DFT results

- Mo3Al2Cu3 (P-4m2): GGA-PBEsol volume 13.7 Å³ per atom
- Al (R-3m): r²SCAN volume 23.4 Å³ per atom; vs experiment: Al (Fm-3m): volume 16.41 Å³/atom (diffraction)
- InCdGaF6 (P312): r²SCAN volume 17.1 Å³ per atom
- CuZn₂ (P4/nmm, no. 129), (001) in-plane biaxial strain of -3.6%: PET-OMat-S (machine-learned potential) volume 13.7 Å³ per atom
- Be₃CdSTe₃ (R3m, no. 160): B1WC volume 22.5 Å³ per atom
- Zr₂N₂Se (P6₃/mmc, no. 194), (0001) in-plane biaxial strain of -1%: AM05 volume 14.8 Å³ per atom
- AlCuAu₂ (P4/mmm, no. 123): LAK volume 16.0 Å³ per atom
- Ni₄ScMg (F-43m, no. 216): rMS-RPBEl volume 13.2 Å³ per atom
- BaMgPH (P63mc), -2% biaxial strain in the (0001) plane: r²SCAN volume 22.5 Å³ per atom
- Bi₄Al₂Ga₃Sb (P1, no. 1): HSE volume 31.4 Å³ per atom
- Ag₂KPS₄ (I-42m, no. 121): HSE volume 23.2 Å³ per atom; vs experiment: volume 22.56 Å³/atom (diffraction)
- SnGa₃AlSb₂Te (Cm, no. 8): PET-OMAD-S (machine-learned potential) volume 29.1 Å³ per atom
- Zr₂CN (Pmma, no. 51): GGA-PBEsol volume 12.2 Å³ per atom
- Au₂KPSe₄ (I222, no. 23), 3 GPa: BEEF-vdW volume 26.3 Å³ per atom
- Al4NAs3 (Amm2), +1.5% biaxial strain in the (001) plane: r²SCAN volume 19.4 Å³ per atom
- tetragonal lanthanum orthovanadate: GGA-PBEsol volume 14.9 Å³ per atom; vs experiment: LaVO4 (P21/c): volume 13.90 Å³/atom (293 K, diffraction)